LaAlSi [I4$_1$md] was studied in LDA, where its volume equals 21.8 Å³ per atom. Within r2SCAN+D3(BJ)-ATM, NaAuF$_6$ [R-3] is found to have a volume of 12.8 Å³ per atom. BeZn2S3 [P3m1] (at 1 GPa) was studied in PBEsol+U+D3(BJ)-ATM, where its lowest optical phonon at the zone centre (negative if imaginary) equals 63.20 cm⁻¹, its mean electronic relative permittivity equals 5.700, its long-wavelength refractive index (mean over directions) equals 2.388 and its birefringence (extraordinary less ordinary index) equals 0.029. AgIn$_4$AlTe$_8$ [P-42m] was studied in HISS, where its calculated smallest direct gap equals 1.477 eV. Cs$_2$Ga$_2$BiAsO [Cm] was studied in LDA, where its volume equals 27.4 Å³ per atom. Cd$_4$Br$_3$Cl$_5$ [Pm] was studied in r2SCAN+D3(BJ), where its mean electron mass equals 0.35 electron masses. TiVMo6 [P4/mmm] was studied in WC, where its density of states within about 0.2 eV of the Fermi level equals 0.607 states/eV per atom. Within HSE06, Ca$_4$GeSe$_5$ [I4] is found to have a volume of 25.8 Å³ per atom. Cs$_2$ZnGeTe$_4$ [I-42m] was studied in HSE06, where its calculated smallest direct gap equals 1.961 eV. Experiment gives unstrained AlAs (zincblende, F-43m) a smallest direct gap of 3.03 eV (300 K, excitonic gap, photoluminescence). Within HSE06, zinc-blende AlAs [F-43m] (-1% biaxial strain in the (111) plane) is found to have a calculated smallest direct gap of 2.962 eV. Within HISS, Pb$_2$Fe$_2$OS$_2$F$_2$ [I4/mmm] is found to have a net moment of 0.89 μB per atom. Within PBEsol, CuNbO$_3$ [C2/m] (under biaxial strain of -2% in the (001) plane) is found to have an energy relative to the unstrained cell of 2.890 meV/atom and a mean in-plane stress, positive in tension of -1.768 GPa. LaPtNiZn [R3m] was studied in HSE06 (remark: doubtful: differences from other cells or methods may come from unequal k-meshes, smearings or other settings), where its lowest optical phonon at the zone centre (negative if imaginary) equals 76.56 cm⁻¹. When GeSe (Pnma) is measured, the volume is 22.57 Å³/atom (diffraction). Within HSE06, rock-salt GeSe (remark: doubtful: the cell's symmetry or starting geometry may have kept it from a lower structure) is found to have a volume of 22.1 Å³ per atom. Within r²SCAN, InGa$_3$As$_2$Sb$_2$ [Amm2] (under 4 GPa pressure) (remark: without LO-TO splitting) is found to have a top optical phonon of 251 cm⁻¹. Within LDA, GeZr$_2$S$_3$Se$_3$ [P3m1] (under biaxial strain of +1.5% in the (10-10) plane) is found to have a volume of 21.9 Å³ per atom. Within r2SCAN+D3(BJ), BeMg$_3$Se$_2$Te$_2$ [Pmm2] is found to have a static permittivity of 8.0. Within r2SCAN+D3(BJ)-ATM+SOC, Ga2TeS4 [C2/m] is found to have an energy of formation of -0.60 eV per atom. TiZrSSe3 [P3m1] was studied in rVV10, where its lowest optical phonon at the zone centre (negative if imaginary) equals 27.64 cm⁻¹. RbBe$_4$As$_3$ [P4/mmm] (cell parameters taken from KBe$_4$As$_3$) was studied in HSE06, where its calculated band gap equals 1.09 eV. Within PBEsol, Mg2Ge3S3Se2 [R-3m] is found to have a hole mass (harmonic mean over directions) of 0.425 m_e, a shear modulus (Hill average) of 43.13 GPa, a Young's modulus (Hill average) of 107.4 GPa, an elastic constant C11 of 127.8 GPa and an elastic constant C12 of 38.69 GPa. Within PET-OMat-S (machine-learned potential), MgZnSe$_2$ [R3m] is found to have a shear modulus (Hill average) of 20.41 GPa, a Young's modulus (Hill average) of 53.80 GPa, an elastic constant C11 of 81.51 GPa, an elastic constant C12 of 34.88 GPa, an elastic constant C13 of 30.15 GPa and an elastic constant C33 of 89.57 GPa. Within PET-OMat-S (machine-learned potential), SrCo$_2$In$_2$ [I4/mmm] is found to have a bulk modulus of 60 GPa. FeCuO [P4/nmm] was studied in WC (remark: not the ground state), where its net moment equals 1.02 μB per atom.